[DFT-r2SCAN] In6 Pd6 Sr1 in Immm: plasma frequency = 4.19 eV, rms Fermi velocity = 4.83 ×10⁵ m/s, resistivity times mean free path = 15.6 ×10⁻¹⁶ Ω m², lowest plasma frequency = 3.21 eV, highest plasma frequency = 5.48 eV, resistivity times mean free path along best axis = 10.5 ×10⁻¹⁶ Ω m²
[DFT-HSE06] Cd1 Mg6 O8 Zn1 in P4/mmm: calculated band gap with spin-orbit coupling = 2.96 eV
[DFT-r2SCAN] Al9 Ni3 Si1 in P63/mmc: nearest neighbours (Ni–Al) = 2.40 Å, nearest neighbours (Ni–Si) = 2.42 Å
[DFT-r2SCAN] In1 O8 Se2 Tl1 in C2/m: mean electron mass = 0.53 electron masses
[DFT-r2SCAN] Ag1 Ca6 Pt5 in Cmmm: resistivity times mean free path along worst axis = 29.5 ×10⁻¹⁶ Ω m²
[DFT-r2SCAN] Ir1 Pt1 Ti2 in Cmmm, 193Ir Mössbauer spectrum: isomer shift against Ir metal (Ir) = 1.19 mm/s
[DFT-r2SCAN] Cu1 F1 Se1 Sr1 in P4/nmm: electrons per atom (filled shells, Cu 3d) = 9.8, band centre from the valence band top (filled shells, Cu 3d) = -1.99 eV, electrons per atom (filled shells, Se 4p) = 5.2, band centre from the valence band top (filled shells, Se 4p) = -3.53 eV, electrons per atom (filled shells, F 2p) = 5.8, band centre from the valence band top (filled shells, F 2p) = -6.10 eV
[r²SCAN+U] Cr2 O8 Ta1 Zr1 in Cmmm: energy of formation = -2.85 eV per atom
[r²SCAN+rVV10] Y6SiTe3S2 in C2/m: reflectance (450 nm) = 28 %, reflectance (550 nm) = 30 %, reflectance (633 nm) = 33 %, reflectance (650 nm) = 33 %
[DFT-r2SCAN] Cu2C5NH4SCl in Pc: volume = 12.4 Å³ per atom [experiment: volume 12.55 Å³/atom (298 K, diffraction)]
[r²SCAN+U] Na1 O8 U3 in P-62m: volume = 14.5 Å³ per atom
[DFT-r2SCAN] K3(B12H12)I in R-3m: bulk over shear modulus = 1.70, longitudinal sound speed = 3.91 km/s, transverse sound speed = 2.25 km/s, mean sound speed = 2.49 km/s, Debye temperature = 324 K, minimum lattice thermal conductivity = 0.89 W/(m K)